- Co3FeMnNi3 (C2/m, No. 12): SevenNet-0 (machine-learned potential) average volume per atom 11.1 Å^3/atom
- AlC3Ti5V (R3m, No. 160), +1% strain applied along the [0001] axis: PBEsol average volume per atom 12.7 Å^3/atom
- C12H14N4O2 (P2_1/c, No. 14), at a pressure of 4.5 GPa: r2SCAN+D3(BJ) average volume per atom 7.3 Å^3/atom; vs measured: C12H14N4O2 (P21/c) at ambient pressure: volume = 9.33 Å³/atom (288 K, diffraction)
- AlCNNb (C2/m, No. 12): r2SCAN average volume per atom 10.1 Å^3/atom
- AgCo2Ta2 (P4/mbm, No. 127): LDA average volume per atom 14.0 Å^3/atom
- Ga2Mg3Pd4 (P-3m1, No. 164), (0001) biaxial strain, ε = +1.2%: r2SCAN+SOC average volume per atom 15.6 Å^3/atom
- AtCl2I (P-1, No. 2): r2SCAN+D3(BJ) average volume per atom 35.6 Å^3/atom
- Cu4Ru2NiAl9 (P4mm): BEEF-vdW average volume per atom 13.7 Å^3/atom
- TaW3C2N2 (Cm), -0.8% uniaxial strain along [001]: PET-MAD-S 1.6 (machine-learned potential) average volume per atom 10.5 Å^3/atom
- Cr2GaC MAX phase (P63/mmc): r2SCAN average volume per atom 10.9 Å^3/atom
- Al3BGaN5 (R3m, No. 160): HSE06 average volume per atom 9.7 Å^3/atom
- PtCu2Al (P4/mmm): MACE-MPA-0 (machine-learned potential) average volume per atom 13.3 Å^3/atom
- Mg4NiPtS8 (C2/m, No. 12), +0.8% strain applied along the [100] axis: PET-OMAD-S (machine-learned potential) average volume per atom 19.2 Å^3/atom
- Cu3LaO4 (Pm-3n, No. 223): r2SCAN average volume per atom 11.8 Å^3/atom
- Cu2FMnO2 (P-1, No. 2): PBE+U average volume per atom 12.1 Å^3/atom
- Co4MoPt (F-43m, No. 216), (001) biaxial strain, ε = +1%: LDA average volume per atom 11.4 Å^3/atom